When ReTaSi₄ (C2/m, no. 12) is calculated with WC, the DOS within ~0.2 eV of EF is 0.199 states/eV per atom.
We ran DFT (PBEsol) on the (001) facet of Cd₂P₃I (C2/c, no. 15) (3.7 Å thick film) and found that its CBM depth below vacuum is 3.7 eV.
We ran DFT (PBEsol) on the (100) surface of Cu3In2AlO6 (C2/m) (21.1 Å film) and found that its calculated min. direct gap is 0.174 eV.
When Mg substituting for In (next to 2 As and 2 Sb) in In2Al2AsSb3 (Pmm2) (1 in 8) is calculated with DFT (PBEsol), the length of lattice vector a is 4.325 angstrom, the unit-cell edge length b is 4.412 angstrom, the unit cell dimension c is 12.58 angstrom, the mean dopant-site bond length (CN = 4) is 2.698 angstrom and the change in average atomic volume is -0.467 %.
We ran r²SCAN+SOC on the point defect P_{Te} in ThGeTe (I4/mmm, no. 139) (substituted fraction x = 1/10) (remark: doubtful: it includes the strain energy of another functional's geometry) and found that its ΔE_sub is 0.8 eV.
When NbTiO₄ (I-4m2, no. 119) is calculated with PBE+U, the net magnetization is 0.0 μB/atom.
When the (11-20) facet of GaInNSb (P3m1, no. 156) (5.8 Å thick film) is calculated with PBE+D4 (remark: doubtful), the DOS within ~0.2 eV of EF is 0.074 states/eV per atom.
We ran DFT (PBE) on ZnNaH₃ (Pm-3m, no. 221) and found that its DOS within ~0.4 eV of EF is 0.055 states/eV per atom.
When Ni3PtGeSi3 (Pm) is calculated with WC, the DOS within ~0.4 eV of EF is 0.322 states/eV per atom.
When silver lanthanum tungstate (C2/m, no. 12) is calculated with DFT (PBEsol), the average bond length from La to its 8 closest atoms is 2.496 angstrom.
We ran r²SCAN+rVV10 on Os₂LaSi₂ (I4/mmm, no. 139) (remark: doubtful: it includes the strain energy of another functional's geometry) and found that its formation energy is -0.8 eV atom⁻¹.
When HfTaTe4 (P2/m) is calculated with optB88-vdW (remark: doubtful: it includes the strain energy of another functional's geometry), the formation energy is -0.5 eV atom⁻¹.
When the (010) facet of GaAu (Pnma, no. 62) (7.5 Å thick film) is calculated with DFT (PBEsol), the electron work function is 4.4 eV.
When LiSi₂N₃ (Cmc2₁, no. 36) is calculated with DFT (PBE), the calculated Eg is 5.1 eV. When it is measured, the band gap is 6.4 eV (powder).
We ran PET-OMAD-S (machine-learned potential) on the point defect S_{C} in Zr₅C₂N₃ (R-3m, no. 166) (substituted fraction x = 1/8) and found that its ΔE_sub is 0.0 eV.
When a neutral Fe-on-Sn antisite in Ru2FeSn (Fm-3m) (32-atom cell) is calculated with DFT (PBEsol), the DOS within ~0.4 eV of EF is 0.819 states/eV per atom, the spin polarization near EF is 29.02 %, the net magnetic moment of the simulation cell (spin only) is 35.77 μ_B and the largest single-site spin moment (m_max) is 3.014 μ_B.
When the point defect Al_{Ge} in Ge₂SiC (P-4m2, no. 115) (substituted fraction x = 1/16) is calculated with r2SCAN meta-GGA, the DOS within ~0.4 eV of EF is 0.113 states/eV per atom.
When the point defect Ge_{Sb}⁰ in GST124 (R-3m, no. 166) (28 atoms per supercell, pure elements as reference) is calculated with PET-OMat-S (machine-learned potential), the E_f is 0.0 eV.
We ran PET-OMat-S (machine-learned potential) on the point defect V_{La}⁰ in MnLaSi₂ (Cmcm, no. 63) (32 atoms per supercell, pure elements as reference) and found that its E_f is 4.0 eV.
We ran DFT (PBE) on the (100) surface of HfTiO4 (P-421m) (4.7 Å film) and found that its CBM depth below vacuum is 4.2 eV.
When the point defect Pd_{Pt} in Al₃Pt₂ (P-3m1, no. 164) (substituted fraction x = 1/12) is calculated with DFT (PBEsol), the length of lattice vector a is 4.200 angstrom, the unit cell dimension c is 5.190 angstrom, the mean dopant-site bond length (CN = 11) is 2.691 angstrom and the change in average atomic volume is -0.039 %.
When a neutral Al vacancy (next to 2 Ag and 10 Al) in AgAl3 (Cmmm) (32-atom cell) is calculated with DFT (PBE), the DOS within ~0.4 eV of EF is 0.363 states/eV per atom.
We ran DFT-LDA on the (010) facet of AlIn₂As₂Sb (Imm2, no. 44) (8.6 Å thick film) and found that its calculated min. direct gap is 0.700 eV.
When the (100) facet of TiZrN (Pmn2₁, no. 31) (4.8 Å thick film) is calculated with DFT-LDA, the calculated Eg is 0.0 eV.